formula & space group & method & V/N [Å3/atom] & measured \\
\hline
Mg2Pd3Sn2 & #160 & PBEsol & 18.1 & - \\
Si6TaTi2 & #21 & PBEsol & 14.0 & - \\
CSiTi3 & #62 & r2SCAN+D3(BJ)-ATM & 13.3 & - \\
Cu2InSi & #11 & PBEsol & 15.3 & - \\
CdPb2Sn3Te5S & P1 & PBEsol & 29.9 & - \\
Pb3SnS3Se & R3m & PET-OMAD-S (machine-learned potential) & 25.8 & - \\
La5PbSiO12 & C2 & HSE12 & 15.2 & - \\
CrMoN4V2 & #156 & r²SCAN & 8.7 & - \\
P5Sb & #11 & SevenNet-l3i5 (machine-learned potential) & 22.2 & - \\
Au5Cu4 & #139 & PBEsol & 14.6 & - \\
Mn (manganese metal) & #191 & MEAM (force field) & 12.6 & Mn (I-43m): volume = 12.20 Å³/atom (diffraction) \\
C6Ge4SiSn5 & #8 & r²SCAN & 17.0 & - \\
Ga5La6Zn & #71 & PET-MAD-S 1.6 (machine-learned potential) & 26.9 & - \\
HgMg2Se2Te & #36 & LDA & 28.8 & - \\
ordered Mg0.5Hg0.5S & #166 & WC & 23.8 & - \\
CsNa2S4Ta & #121 & HSE06 & 29.9 & - \\
Ba8IrSr6 & #148 & r²SCAN & 58.5 & - \\
CMoNbRu & #187 & PBEsol & 13.1 & - \\
NiRuSi2Sr2 & #115 & PET-OMat-S (machine-learned potential) & 24.2 & - \\
CdMgPb2Se6Sn2 & #5 & PET-MAD-S 1.6 (machine-learned potential) & 26.4 & - \\
HfS (hafnium monosulfide) & #109 & PBEsol & 16.6 & - \\
Sr7CaNi4 & P1 & PBEsol & 33.5 & - \\
Au2Pt3 & #12 & PET-OMAD-S (machine-learned potential) & 15.7 & - \\
MoTe4Zr & #8 & rVV10 & 28.6 & - \\
GaO3Si & #162 & PBEsol & 11.5 & - \\
N2TeU2 & #139 & PBEsol+D3(BJ)-ATM & 17.5 & volume = 19.73 Å³/atom (diffraction) \\
Al8MoNiTi2 & #156 & r²SCAN & 14.9 & - \\
Rb2Al2Se3S & Pm & PBEsol & 33.6 & - \\
HfMg2N2P2Ti & #2 & PBEsol & 14.6 & - \\
Sc2Ti2Ni8Al3Ga & Cm & SevenNet-0 (machine-learned potential) & 14.0 & - \\
GeIn4SSb2 & #42 & r²SCAN & 31.5 & - \\
NiO4V & #15 & PBEsol & 10.9 & - \\